Computed values

We ran BLYP on NbV2MoS6 (space group R3, rhombohedral) (+1% biaxial strain parallel to (0001)) (remark: doubtful: it relaxed to a cell whose proportions differ from the given one's by over 8%) and found that its electronic DOS in a window of about ±0.2 eV centered on the Fermi energy is 0.645 states/eV per atom, its spin polarization near the Fermi level is 46.12 %, its maximum local spin moment is 1.938 μ_B, its strain energy is 0.341 meV/atom and its mean in-plane stress (negative in compression) is 0.679 GPa. We ran GGA-PBEsol on hcp Ag and found that its volumetric mass density is 10.73 g cm⁻³, its average nearest-neighbor distance ⟨dNN⟩ is 2.868 angstrom, its unit cell dimension a is 2.870 angstrom, its cell parameter along the c axis is 4.681 angstrom and its average nearest-neighbor distance at the 12-coordinate Ag site is 2.869 angstrom. Experiment gives it a = 2.93, c = 4.79 Å (diffraction). Experiment gives Ag (cubic, Fm-3m) a density of 10.49 g/cm³. When Ti2NbWCo8 (space group Pmm2, orthorhombic) (+1% biaxial strain parallel to (010)) is calculated with SevenNet-l3i5 (machine-learned potential), the volume is 12.4 A^3/atom. When TiSi2C3 (space group P6_3mc, hexagonal) is calculated with GGA-PBEsol (remark: doubtful), the average high-frequency dielectric constant is 11.43 and the n∞ (orientational average) is 3.380. We ran LDA on BaZrGe2 (space group Pmn2_1, orthorhombic) (ε_[010] = +1%, uniaxial) and found that its longest Ge–neighbour distance in the first coordination sphere is 3.225 angstrom and its average lateral strain is -0.300 %. When MnRh6Co (space group P-6m2) is calculated with GGA-PBE, the unit cell dimension a is 5.402 angstrom, the cell parameter along the c axis is 4.306 angstrom, the volumetric mass density is 11.16 g cm⁻³, the average nearest-neighbor distance ⟨dNN⟩ is 2.648 angstrom, the shortest Mn–neighbor distance in the first coordination shell is 2.653 angstrom and the longest Mn–neighbour distance in the first coordination sphere is 2.701 angstrom. When CoNiSi (space group F-43m, cubic) is calculated with LDA (remark: doubtful), the E_f is -0.12 eV per atom. When wurtzite GaN (space group P63mc) (+1% uniaxial strain along [0001]) is calculated with GW (G0W0 from PBE), the calculated bandgap is 3.02 eV. In the lab, unstrained GaN (hexagonal, P63mc) shows a band gap of 3.44 eV (298 K). We ran optB88-vdW on WMoSe4 (space group P-6m2, hexagonal) and found that its VRH shear modulus G is 29.92 GPa, its modulus of elasticity (Hill average) is 74.17 GPa, its elastic stiffness constant C11 is 171.2 GPa, its elastic stiffness constant C12 is 41.33 GPa and its elastic stiffness constant C13 is 11.96 GPa. We ran MACE-MPA-0 (machine-learned potential) on Co4HfTiGe4 (space group Cmmm) and found that its bulk modulus B0 is 176 GPa. We ran vdW-DF-cx on AlNbSe2Te2 (space group P-6m2, hexagonal) and found that its electronic DOS in a window of about ±0.2 eV centered on the Fermi energy is 1.119 states/eV per atom. When TiSiC2 (space group P3m1) (P3m1 order with 25% unlike pairs) is calculated with GGA-PBE, the relative energy vs. P63mc ordering is -46.18 meV/atom.